Calculated properties

Compound	Space group	System	Theory	Remark	Result	experiment
orthorhombic Zn3TeO2	Cmc21	-	r2SCAN	-	formation energy -1.12 eV per atom	-
orthorhombic MgMn2Hg2Te5	Imm2	using the MgCd2Hg2Te5 cell parameters	r²SCAN+rVV10	-	net magnetic moment 1.00 μB per atom	-
monoclinic MgCd2STe2	C2	-	PBEsol0+SOC	-	volume 26.8 Å³ per atom	-
orthorhombic GaBiO4	Cmmm	[100]–[001] shear strain: +4.5%	r2SCAN	-	mean distance to the nearest neighbour 1.986 Å; shortest distance from Ga to its first shell of neighbours 1.969 Å; longest distance from Ga to its first shell of neighbours 2.057 Å	-
tetragonal LaCdAsO	P4/nmm	using the LaZnAsO cell parameters	HSE06	-	mean distance to the nearest neighbour 2.538 Å; mean distance from the Cd site to its 8 nearest neighbours 2.804 Å	-
orthorhombic Na3Li2I5	Imm2	-	r2SCAN	-	mean electron effective mass 0.32 electron masses	-
cubic PdSn2	Fm-3m	-	PBEsol+DMFT	-	largest lasting moment of a d shell in the paramagnet 0.000 μB; largest instantaneous moment of a d shell 0.710 μB; mass enhancement of the quasiparticles 1.006	-
monoclinic P8Se3S	Cm	-	vdW-DF3-opt2	doubtful: the gap is so narrow that the bands may be inverted	mean electron effective mass 0.30 electron masses	-
trigonal GaAl5SbAs5	P3m1	under biaxial strain of -3% in the (0001) plane	SevenNet-0 (machine-learned potential)	-	energy relative to the unstrained cell 17.55 meV/atom; mean in-plane stress, positive in tension -3.942 GPa	-
monoclinic HfO2	P21/c	at 2 GPa	r2SCAN	-	lowest optical phonon at the zone centre (negative if imaginary) 120.4 cm⁻¹; mean lattice thermal conductivity at 300 K 13.50 W/(m K); mean lattice thermal conductivity at 300 K with a single isotope of each element 13.56 W/(m K)	HfO2 (monoclinic, P21/c) at ambient pressure: thermal conductivity 1.14 W/(m K)
orthorhombic Si3Ge5	Amm2	-	HSE06	-	formation energy 0.01 eV per atom	-
orthorhombic ZrTaO4F	P2221	-	PBEsol	-	volume 13.1 Å³ per atom	-
AuCrS2	R-3m	-1% biaxial strain in the (10-10) plane	HSE06	-	net magnetic moment 0.00 μB per atom	-
BaCaSn2Te4	P2/m	-	PBEsol	-	formation energy -0.94 eV per atom	-
orthorhombic Lu2CuO4	Cmce	-	HSE06	-	volume 11.8 Å³ per atom	-
hexagonal Al3NP2	P63mc	at 2.5 GPa	HSE06	-	change in volume -2.201 %	-
Mg3BN3	P63/mmc	+1.5% uniaxial strain along [1-100]	PBEsol	-	lowest optical phonon at the zone centre (negative if imaginary) 47.21 cm⁻¹	-
tetragonal V2Ir3Ga	P4/mmm	-	SevenNet-l3i5 (machine-learned potential)	-	lowest optical phonon at the zone centre (negative if imaginary) 44.87 cm⁻¹	-
rhombohedral Ca4ZnSe5	R-3m	-	GW (G0W0@PBEsol)	-	theoretical smallest direct gap 3.005 eV	-
antifluorite Li2Po	-	-	r2SCAN	-	volume 25.2 Å³ per atom	-
SC16 GaAs	-	uniaxial strain ∥ [001]: +3%	r2SCAN	without LO-TO splitting	highest zone-center phonon frequency 250 cm⁻¹	unstrained GaAs (F-43m): highest zone-centre phonon 269.1 cm⁻¹ (polycrystal, 295 K, micro-Raman)
tetragonal SrFe2SiP	I4mm	-	PBEsol	-	lowest optical phonon at the zone centre (negative if imaginary) 151.8 cm⁻¹	-
trigonal CaNi4S2O6	P-3m1	-	PBEsol	doubtful	density of states within about 0.4 eV of the Fermi level 0.567 states/eV per atom; spin polarisation near the Fermi level 42.62 %	-
ZnSe	P3m1	on the lattice of ZnS	HSE06	-	theoretical band gap 3.05 eV	unstrained ZnSe (F-43m): band gap 2.58 eV (298 K)